Calculations on α-sodium metavanadate with GGA-PBEsol (remark: doubtful) yield a hole effective mass (harmonic mean over directions) of 4.276 m₀.
Calculations on Ge6N8Sr (Imm2, No. 44) with MACE-MPA-0 (machine-learned potential) yield a min. optical phonon freq. at Γ (imag. as negative) of 42.70 cm^-1.
Calculations on hexagonal nickel(II) telluride (+1% biaxial strain in the (0001) plane, other dimensions held) with PW91 yield an electronic density of states near the Fermi level (within about 0.2 eV) of 0.614 states/eV per atom, an average Fermi velocity of 4.869 10⁵ m/s, an energy relative to the unstrained structure of 3.134 meV/atom and an average of the two in-plane principal stresses (tension taken as positive) of 2.208 GPa.
With r²SCAN, we obtain for delafossite CuInO2 (R-3m) a bulk modulus of 140 GPa.
With GGA-PBEsol, we obtain for AsGa2In2Sb3 (Cm, No. 8) (+1% biaxial strain in the (001) plane) a cell volume per atom of 30.2 Å^3/atom.
With PBE+U, we obtain for CrCuO8V2 (C2/m, No. 12) a cell volume per atom of 12.4 Å^3/atom.
With GGA-PBE, we obtain for CoCuMoNi (I-4m2, No. 119) (+2.25% shear strain between [110] and [001]) a mean NN distance of 2.537 angstrom, a shortest Cu–X distance (X in the first shell) of 2.538 angstrom and a distance from copper to the furthest atom in its first coordination sphere of 2.628 angstrom.
With PET-MAD-S 1.6+D3(BJ) (machine-learned potential), we obtain for Cd2ZnS2Se (Imm2) (-2.4% uniaxial strain along [010]) a cell volume per atom of 23.8 Å^3/atom.
With r²SCAN, we obtain for a 2D form of molybdenum diselenide (+1% biaxial strain in its plane) an energy relative to the unstrained structure of 2.634 meV/atom and a mean in-plane stress (σxx + σyy)/2 (negative in compression) of 1.410 N/m.
With GGA-PBE, we obtain for BGaPSb (R3m, No. 160) (remark: without LO-TO splitting) a highest optical phonon frequency at Γ of 672 cm^-1.
With LDA, we obtain for Al2BInSb4 (P3m1, No. 156) a cell volume per atom of 26.9 Å^3/atom.
With GGA-PBEsol, we obtain for Al3Zn2 (C2/m, No. 12) (+2% biaxial strain in the (100) plane) an electronic density of states near the Fermi level (within about 0.2 eV) of 0.356 states/eV per atom, an energy relative to the unstrained structure of 3.151 meV/atom and an average of the two in-plane principal stresses (tension taken as positive) of 1.729 GPa.
With PBE+D3(BJ), we obtain for ZrSnS3Se (P3m1) (-0.75% uniaxial strain along [1-100]) a cell volume per atom of 22.6 Å^3/atom.
Experimentally, MnPtSn (cubic half-Heusler, F-43m) at ambient pressure has an ordered moment of 3.52 μB (for Mn, 2 K, powder neutron diffraction). Calculations on half-Heusler MnPtSn (F-43m) (at 12 GPa) with PW91 yield an electronic density of states near the Fermi level (within about 0.2 eV) of 0.527 states/eV per atom, an average Fermi velocity of 5.123 10⁵ m/s, a DOS spin polarization near EF of -4.47 % and a max. atomic spin moment ms of 3.374 Bohr magnetons.
Calculations on MoS2Se2W (P3m1, No. 156) (+3% biaxial strain in the (0001) plane) with CHGNet 0.3.0+D3(BJ) (machine-learned potential) yield an energy relative to the unstrained structure of 20.63 meV/atom and an average of the two in-plane principal stresses (tension taken as positive) of 5.675 GPa.
With SevenNet-l3i5 (machine-learned potential), we obtain for ordered In0.75Sc0.25N (P3m1, No. 156) (on the lattice of In3AlN4) a Voigt–Reuss–Hill shear modulus of 43.95 GPa, a Young's modulus (Voigt–Reuss–Hill average) of 120.8 GPa, a C11 of 232.9 GPa, a C12 of 144.9 GPa, a C13 of 117.0 GPa and a C33 of 221.2 GPa.